First-principles data

We ran r2SCAN+SOC on Al4NP2As (Pmm2) and found that its volume is 17.9 Å³/atom.
When Au1 Cs1 S3 U1 (Cmcm) is calculated with PET-OMat-S (machine-learned potential), the volume is 28.2 Å³/atom.
We ran r2SCAN+D3(BJ) on Pt1 S4 Zr1 (P2/m) and found that its volume is 20.6 Å³/atom.
We ran rev-vdW-DF2 on As1 B1 In4 N4 (R3m) and found that its volume is 16.1 Å³/atom.
We ran PET-OMat-S (machine-learned potential) on Co3 Mo1 Ru3 Ta1 (P-4m2) and found that its volume is 13.2 Å³/atom.
When Al2 Cu1 P1 Se2 (I-4m2) is calculated with GGA-PBEsol, the volume is 21.0 Å³/atom.
We ran MACE-MPA-0 (machine-learned potential) on Co5 Mo1 (Cmmm) and found that its volume is 11.4 Å³/atom.
We ran SevenNet-0 (machine-learned potential) on Al1 Gd3 O1 (P-4m2) (at 6 GPa) and found that its volume is 20.8 Å³/atom.
When TaVIr10 (Imm2) (+2.4% biaxial strain in the (001) plane) is calculated with r²SCAN, the volume is 14.8 Å³/atom.
We ran LDA on La1 O3 Y1 (P-6m2) (+0.8% biaxial strain in the (0001) plane) and found that its volume is 20.1 Å³/atom.
We ran r²SCAN on ordered Zr6Al0.5Ga0.5O (R-3) (+1% biaxial strain in the (0001) plane) and found that its volume is 20.0 Å³/atom.
We ran MACE-MPA-0 (machine-learned potential) on Co1 Li1 Si1 Zr1 (P4/nmm) and found that its volume is 13.9 Å³/atom.
When Co4 Mn1 Ti1 (F-43m) is calculated with GGA-PBEsol, the volume is 11.6 Å³/atom.
When LuFeSi (P4/nmm) is calculated with HSE, the volume is 16.6 Å³/atom.
We ran LDA on tetragonal SrHfO3 (I4/mcm) (-0.75% uniaxial strain along [110]) and found that its volume is 13.0 Å³/atom.
When Fe2 Pt2 V1 (C2/m) (-1% uniaxial strain along [010]) is calculated with PET-OMat-S (machine-learned potential), the volume is 13.6 Å³/atom.
When Pb3CdSeTe3 (Cm) (at 2 GPa) is calculated with GFN1-xTB (tight binding), the volume is 27.9 Å³/atom.
We ran r²SCAN on scheelite ScVO4 (+1% biaxial strain in the (001) plane) and found that its volume is 10.6 Å³/atom. As measured, unstrained ScVO4 (I41/amd) has a volume of 11.79 Å³/atom (296 K, diffraction).
We ran r²SCAN on Au3 Cu3 Sn2 (Pmmm) and found that its volume is 16.6 Å³/atom.
We ran TM on Ga12 Zr1 (Fm-3m) and found that its volume is 21.6 Å³/atom.
We ran PET-MAD-S 1.6 (machine-learned potential) on Ba3SrMg4 (P4/mmm) and found that its volume is 40.8 Å³/atom.
When Nb2 Pt1 S6 (C2/m) (+2.4% biaxial strain in the (001) plane) is calculated with rev-vdW-DF2, the volume is 20.0 Å³/atom.
When ordered InP0.375Sb0.625 (P3m1) is calculated with r²SCAN, the volume is 31.5 Å³/atom.
We ran HSE06+D3 on S (C2/c) (at 8 GPa) and found that its volume is 19.2 Å³/atom. Experimentally, S (Fddd) at ambient pressure has a volume of 25.76 Å³/atom (298 K, diffraction).
When Co4 Ge4 V3 Zr1 (Pm) is calculated with HSE, the volume is 13.1 Å³/atom.
When Ir2 Mn1 Ta1 (Pmmm) (at 6 GPa) is calculated with PET-OMat-S (machine-learned potential) (remark: not the ground state), the volume is 14.3 Å³/atom.
When Li2SOH2 (P1) (P1 order with 58% unlike pairs) is calculated with MACE-MPA-0 (machine-learned potential), the volume is 12.0 Å³/atom.
We ran EAM (force field) on Cu8AgAu (P2/m) and found that its volume is 13.2 Å³/atom.
We ran PET-MAD-S 1.6 (machine-learned potential) on Ta3 Ti2 W3 (Immm) (+1.6% uniaxial strain along [001]) and found that its volume is 17.0 Å³/atom.
We ran PET-MAD-S 1.6 (machine-learned potential) on ordered PbSn2Mg0.5Cd0.5Te4 (Fmmm) and found that its volume is 31.8 Å³/atom.
We ran GGA-PBEsol on Ga4 Sc1 Zr1 (P6/mmm) and found that its volume is 17.0 Å³/atom.
When Pt5Ni3 (I-4m2) is calculated with r²SCAN (remark: doubtful), the volume is 13.8 Å³/atom.